First-principles data

[PBEsol] NaTl-type LiZn in No. 227: density ρ = 4.33 g/cc, ΔE vs. competing phases = -21 meV per atom, DOS at the Fermi level = 0.30 per eV per atom
[r2SCAN] cubic Ti₄Rh₄InSb₃ in No. 215: density ρ = 7.83 g/cc, ΔE vs. competing phases = 85 meV per atom, cohesive energy = 4.99 eV/atom, DOS at the Fermi level = 0.33 per eV per atom
[r2SCAN] rhombohedral NaTlO₂ in No. 166: absolute CBM offset between spin channels = 0.00 eV, splitting between the lowest and next conduction bands at the conduction band minimum = 4.84 eV, closest approach in energy of the top valence band to the next lower band around the VBM = 0.00 eV, hole effective mass in the lightest direction = 2.11 m₀, largest principal effective mass of holes = 8.67 m₀, energy separation between the VBM and the opposite-spin valence band edge = 0.00 eV
[r2SCAN] monoclinic Ti₄Ta₂C₅ in No. 12, (131) surface (remark: on (131), O next to Ta, H to C and Ta): dissociation barrier of adsorbed H₂O (r2SCAN) = 0.43 eV, DFT-r2SCAN transition-state energy for bond cleavage in H₂O = -0.361 eV
[r2SCAN] tetragonal strontium peroxide in No. 139: hole polaron level depth (ε_pol − E_VBM) = 2.30 eV, STH binding energy = 0.981 eV
[HSE06] SmAgZnP2 in P3m1 (remark: without spin-orbit coupling): HSE06 hole complexity factor = 2.6, minimum effective mass of holes over all directions at the HSE06 level = 0.21 m₀, maximum effective mass of holes over all directions with the HSE06 hybrid functional = 0.51 m₀, smallest HSE06 direct gap between the top two valence bands near the band edge = 0.00 eV, assured hole Fermi surface complexity factor (HSE06) = 2.6, assured hole DOS mass mdh calculated with the HSE06 hybrid functional = 0.50 m₀
[HSE06] orthorhombic manganese aluminum germanide in No. 44: theoretical VBM–CBM gap = 0.00 eV; vs experiment: MnAlGe (P4/nmm): band gap 0 eV (metallic, no gap)
[r2SCAN] tetragonal LaZn₃Si in No. 107: rigidity modulus = 57 GPa, elastic modulus (E) = 140 GPa
[derived from HSE06, and from the study of self-trapping (r2SCAN, with the carrier's self-interaction removed), with any spin-orbit correction] monoclinic magnesium metaborate in No. 14: theoretical band gap (including any spin-orbit correction) minus the self-trapped hole level depth = 5.36 eV
[r2SCAN+rVV10] Ho2Te3 in Fddd, (001) surface: surface energy per unit area = 0.55 J m-2
[r2SCAN] Ti6C2N in C2/m, (100) surface: surface energy per unit area = 1.97 J m-2
[r2SCAN+rVV10] CdI2-type vanadium diiodide: exfoliation energy = 13.8 meV Å⁻²